Calculated properties

compound & space group & case & functional & remark & result & lab value \\
\hline
YZrSn & I4/mmm, #139 & (001)-oriented surface & r2SCAN+rVV10 & - & E$_{surf}$ 0.95 J/m^2 & - \\
CuIn$_{3}$P$_{2}$Te$_{2}$ & Cmm2, #35 & - & r²SCAN & - & crystallographic density D$_{x}$ 5.39 g cm⁻³; decomposition energy ΔE$_{d}$ (compound minus competing phases) 30 meV per atom; cohesive energy of the solid 3.14 eV per atom & - \\
Mg$_{15}$PtHf$_{8}$O$_{32}$ & P1, #1 & (100)-oriented surface & r²SCAN & - & E$_{surf}$ 0.85 J/m^2 & - \\
SrMg$_{4}$Sn$_{2}$ & P4$_{2}$/mnm, #136 & - & r²SCAN & - & crystallographic density D$_{x}$ 3.81 g cm⁻³; decomposition energy ΔE$_{d}$ (compound minus competing phases) 17 meV per atom; cohesive energy of the solid 2.55 eV per atom; density of states at the Fermi energy 0.38 per eV per atom & - \\
BiSbTeSe$_{2}$ & R3m, #160 & - & HSE06+D3 & - & calculated energy band gap 0.52 eV & BiSbTeSe2 (tetradymite solid solution, R-3m): band gap 0.3 eV (77 K, scanning tunneling spectroscopy) \\
InSiS3 & R-3 & - & derived from a search for surface states (r2SCAN+rVV10) & - & fraction of the bulk semilocal band gap retained at the surface 100 % & - \\
NbVP & Pnma, #62 & - & r²SCAN & - & V/N 13.9 Å³/atom & - \\
In$_{8}$Al$_{16}$O$_{35}$(CO) & P1, #1 & - & r²SCAN & - & magnetic moment per atom 0.00 μ_B/atom & - \\
CrOF & Pmmn & scheme: MBD-FI, parts: layers & HSE06+MBD-FI (on r2SCAN+U+rVV10's structures) & - & exfoliation energy at the HSE06+MBD-FI level 21.76 meV/Å^2 & - \\
LuYO$_{2}$(O$_{2}$) & Cm, #8 & (010)-oriented surface & r²SCAN & with the H2O split & adsorption energy for H$_{2}$O bound to a cationic metal or metalloid centre -1.93 eV; H$_{2}$O adsorption energy minus NH$_{3}$ adsorption energy on a metal/metalloid cation -0.61 eV & - \\
AgSbTe & C2/m, #12 & - & r²SCAN & - & formation energy from the elements -0.04 eV per atom & - \\
LaPd$_{2}$Zn$_{9}$ & I4$_{1}$/amd, #141 & - & r²SCAN & - & calculated energy band gap 0.00 eV & - \\
Ba8Ca8Mo7PoF56 & P1 & - & r2SCAN+U & the magnetic order is undecided & magnetic moment per atom 0.28 μ_B/atom & - \\
Ba4Rh & Cmce & - & r²SCAN & - & specific surface energy of the easiest face in its most favourable termination 0.25 J/m^2; work function of the most stable termination of the lowest-energy surface 2.40 eV & - \\
Zr$_{3}$SnO$_{7}$ & P2$_{1}$, #4 & - & HSE06 & - & calculated minimum direct energy gap 4.00 eV; calculated E$_{g}$^SOC 3.87 eV & - \\
LuPdGa$_{2}$ & Cmcm, #63 & (170)-oriented surface & r²SCAN & - & workfunction 3.69 eV & - \\
Ba2PrGaS5 & Ima2 & - & r²SCAN & 4f moments left out & magnetic moment per atom 0.00 μ_B/atom & - \\
beta-Zn2V2O7 & C2/m & (010) surface & r2SCAN+rVV10 & - & E$_{surf}$ 0.81 J/m^2 & - \\
Dy$_{2}$AuZn$_{16}$ & R3m, #160 & - & r²SCAN & - & formation energy from the elements -0.31 eV per atom & - \\
Na$_{5}$InS$_{4}$ & P2$_{1}$/m, #11 & - & r²SCAN & - & shear modulus 12 GPa; modulus of elasticity 30 GPa & - \\
Na$_{2}$CdS$_{2}$ & P3m1, #156 & (11$\bar{2}$0)-oriented surface & r2SCAN+rVV10 & - & E$_{surf}$ 0.50 J/m^2 & - \\
tetragonal LaVO$_{4}$ & I4$_{1}$/amd, #141 & Ti dopant on a vanadium site ($\mathrm{Ti_{V}}$) & the study of a defect (r2SCAN, against HSE06's band edges, with one trapped carrier's self-interaction removed) & - & defect formation energy E$_{f}$ (E$_{F}$ at midgap, most favorable chemical potentials) 0.96 eV & - \\
ZnSnAsP & I2$_{1}$2$_{1}$2$_{1}$, #24 & - & r2SCAN+rVV10 & - & calculated energy band gap 0.79 eV & - \\
Sr$_{3}$Ga$_{2}$N$_{4}$ & C2/c, #15 & - & HSE06 & - & calculated minimum direct energy gap 2.74 eV & - \\